We ran r2SCAN+SOC on TaW₂Ru [Pm, monoclinic] and found that its atomic volume is 15.8 Å^3/atom. When InAlSn₂ [P4/mmm, tetragonal] is calculated with PET-OMAD-S (machine-learned potential) (remark: doubtful: it relaxed to a cell whose proportions differ from the given one's by over 8%), the atomic volume is 23.8 Å^3/atom. When Tl₃H₂F [Immm, orthorhombic] (under 1.5 GPa) is calculated with r2SCAN, the atomic volume is 19.2 Å^3/atom. We ran SevenNet-l3i5 (machine-learned potential) on Cs₂SrZn₂S₄ [C2/m, monoclinic] and found that its atomic volume is 29.4 Å^3/atom. We ran PET-OMat-S (machine-learned potential) on magnesium monoxide (MgO) [P6₃mc, hexagonal] and found that its atomic volume is 12.3 Å^3/atom. When MgO (Fm-3m) is measured, the volume is 9.44 Å³/atom (diffraction). We ran r2SCAN on Zn3S2Se [Cmc21] and found that its atomic volume is 20.6 Å^3/atom. We ran PBEsol on Cd₂Mg₂STeSe₂ [Amm2, orthorhombic] and found that its atomic volume is 27.7 Å^3/atom. When Hg3Zn2Te5 [I-4m2] (-2.4% uniaxial strain along [001]) is calculated with Stillinger-Weber (force field), the atomic volume is 31.2 Å^3/atom. We ran TM on ScYO₂ [R3̄m, rhombohedral] and found that its atomic volume is 15.7 Å^3/atom. When WV₂C₃ [Cm, monoclinic] is calculated with HSE06, the atomic volume is 9.5 Å^3/atom. We ran r2SCAN+SOC on La₂AgIn₃ [P3m1, trigonal] (under 4.5 GPa) and found that its atomic volume is 26.0 Å^3/atom. When fergusonite lanthanum orthoniobate [C2/c, monoclinic] is calculated with MACE-MPA-0 (machine-learned potential), the atomic volume is 14.4 Å^3/atom. Experiment gives LaNbO4 (C2/c) a volume of 13.95 Å³/atom (diffraction). When CaZn3Al [I4mm] is calculated with PET-OMat-S (machine-learned potential), the atomic volume is 19.7 Å^3/atom. When NiAs-type magnesium selenide is calculated with MACE-MPA-0 (machine-learned potential), the atomic volume is 21.1 Å^3/atom. We ran OFR2 on CaTi2O4-type magnesium aluminium oxide (uniaxial [100] strain of +1.5%) and found that its atomic volume is 8.6 Å^3/atom. When unstrained MgAl2O4 (Fd-3m) is measured, the volume is 9.87 Å³/atom (diffraction). We ran PBEsol on HgCd₃SeTe₃ [R3m, rhombohedral] and found that its atomic volume is 32.8 Å^3/atom. We ran HSE06 on Ba₃GaO [Pm3̄m, cubic] and found that its atomic volume is 32.1 Å^3/atom. We ran LDA on In₃Al₂P₂Sb₃ [R3m, rhombohedral] and found that its atomic volume is 28.0 Å^3/atom. We ran SevenNet-l3i5+D3(BJ) (machine-learned potential) on Pb₂HfTiO₆ [Imm2, orthorhombic] (under 8 GPa) and found that its atomic volume is 13.4 Å^3/atom. We ran r2SCAN-L on Y₃NiAl₅ [P6̄2m, hexagonal] and found that its atomic volume is 19.8 Å^3/atom. We ran SevenNet-0 (machine-learned potential) on EuNi₃ [R3̄m, rhombohedral] and found that its atomic volume is 17.1 Å^3/atom. When MnRu₂Bi [Immm, orthorhombic] is calculated with PBEsol, the atomic volume is 15.5 Å^3/atom. When beta-beryllium monoxide (under biaxial strain of +4.5% in the (110) plane) is calculated with AM05, the atomic volume is 7.7 Å^3/atom. Measurements on unstrained BeO (P42/mnm) find a volume of 6.97 Å³/atom (diffraction). We ran r2SCAN on KBa₂TaO₅ [Immm, orthorhombic] and found that its atomic volume is 17.5 Å^3/atom. We ran r2SCAN+D3(BJ) on ScPt₂Zn₃ [P6/mmm, hexagonal] (under biaxial strain of +0.5% in the (0001) plane) and found that its atomic volume is 15.9 Å^3/atom. When Mn₃CoNi₂ [P4/mmm, tetragonal] is calculated with PET-OMat-S (machine-learned potential), the atomic volume is 12.2 Å^3/atom. We ran PBEsol on CdHgBe₄S₆ [P3m1, trigonal] and found that its atomic volume is 17.3 Å^3/atom. When FeRh4Ge3 [P4/mmm] is calculated with PBEsol, the atomic volume is 13.7 Å^3/atom. We ran HSE06 on Cu2GaBTeSe3 [P1] and found that its atomic volume is 20.7 Å^3/atom. We ran PET-MAD-S 1.6+D3(BJ) (machine-learned potential) on NaPbSb [P6₃mc, hexagonal] and found that its atomic volume is 31.1 Å^3/atom. We ran MACE-MPA-0 (machine-learned potential) on Ca₄Bi₆O₁₃ [Amm2, orthorhombic] and found that its atomic volume is 16.9 Å^3/atom. When VSn [P6/mmm] is calculated with r2SCAN, the atomic volume is 19.7 Å^3/atom.